DFT results

HSE06 gives Pb5S2SeTe2 [I4mm] (+3% biaxial strain in the (110) plane, other dimensions held) a calculated band gap of 1.2 eV. PET-OMat-S (machine-learned potential) gives Ag3BiSe4 [I-42m] a volume of 29 Å³/atom. r2SCAN+D3(BJ)-ATM gives C12H12N2Te2 [P-1] a volume of 11 Å³/atom. In experiments on it, the volume is 11.63 Å³/atom (93 K, diffraction). SevenNet-l3i5 (machine-learned potential) predicts that Ir5Pt [Cmmm] has a shear modulus (Hill average) of 103.7 GPa, a Young's modulus (Hill average) of 281.4 GPa, a Poisson's ratio (Hill average) of 0.357, a longitudinal speed of sound in a polycrystal of 4.641 km/s, a transverse speed of sound in a polycrystal of 2.187 km/s and an elastic Debye temperature of 298.7 K. r2SCAN+rVV10 predicts that CoNi8CuSn2 [P3m1] has a net moment of 0.3 μB/atom. r2SCAN gives Ag6Ge2O7 [P2_1] (uniaxially strained by +2% along [001]) a volume of 15 Å³/atom. In the lab, unstrained Ag6Ge2O7 (P21) shows a volume of 14.50 Å³/atom (diffraction). LDA predicts that La2Ir3GaSi4 [P-4m2] (under 1.5 GPa) has a density of states within about 0.2 eV of the Fermi level of 0.651 states/eV per atom. PBEsol gives NaBaTiBiO6 [F-43m] (+1% biaxial strain in the (001) plane) (remark: doubtful) a hole mass (harmonic mean over directions) of 1.291 m_e. PBEsol predicts that BaSrTi2O6 [Fm-3m] has a mean electron mass of 0.55 m_e. HSE06+D3 predicts that C4Cl6 [R-3m] (under 4.5 GPa) has a volume of 18 Å³/atom. HSE06 predicts that K2Cu2STe [Amm2] (in the Rb2Cu2STe lattice) has a calculated band gap of 2.4 eV. r2SCAN gives Na2CrO4 [R-3] (-0.5% biaxial strain in the (0001) plane) a lowest optical phonon at the zone centre (negative if imaginary) of 52.46 cm⁻¹, a mean electronic relative permittivity of 2.566, a long-wavelength refractive index (mean over directions) of 1.602 and a birefringence (extraordinary less ordinary index) of 0.004. As measured, unstrained Na2CrO4 (Cmcm) has a refractive index of 1.765 (powder, at 589 nm, least principal value, grain immersion in white light). MS-PBEl gives Ti6HfAl [P-6m2] a density of states within about 0.2 eV of the Fermi level of 0.844 states/eV per atom. MS-PBEl gives TiTaRe2Mo2 [Imm2] (under 20 GPa) a density of states within about 0.2 eV of the Fermi level of 1.009 states/eV per atom. PBEsol predicts that Pt2ZnGe2 [P-3m1] (under 4 GPa) has a density of states within about 0.2 eV of the Fermi level of 0.425 states/eV per atom. r2SCAN predicts that In4P3Bi [I-42m] has a shear modulus (Hill average) of 28.68 GPa, a Young's modulus (Hill average) of 73.87 GPa, an elastic constant C11 of 83.73 GPa, an elastic constant C12 of 45.11 GPa and an elastic constant C13 of 45.40 GPa. PBEsol gives La3In3Se2S4 [P1] (in the Y3In3Se2S4 lattice) a mean distance to the nearest neighbour of 2.828 Å and a mean distance from the La site to its 6 nearest neighbours of 2.858 Å. r2SCAN gives β-quartz-type AlPO4 (biaxial ε_∥ = +1%, (0001) plane) (remark: doubtful) a hole mass (harmonic mean over directions) of 2.826 m_e. r2SCAN predicts that CoPtNi3Al3 [Amm2] has a density of states within about 0.2 eV of the Fermi level of 0.587 states/eV per atom. Tersoff (force field) predicts that Si [C2/m] has a volume of 22 Å³/atom. Experimentally, Si (Fd-3m) has a volume of 20.02 Å³/atom (diffraction). MACE-MPA-0 (machine-learned potential) predicts that CsK2OCl [P4/mbm] has an energy of formation of -1.5 eV/atom. r2SCAN gives Sr2MgNbO6 [C2/m] (biaxial ε_∥ = -1.5%, (001) plane) a calculated band gap of 0.0 eV. MACE-MPA-0 (machine-learned potential) gives Y2Bi4O9 [C2/m] an energy of formation of -2.1 eV/atom. LDA predicts that Sr2MgPb3 [Cm] has an energy of formation of -0.5 eV/atom.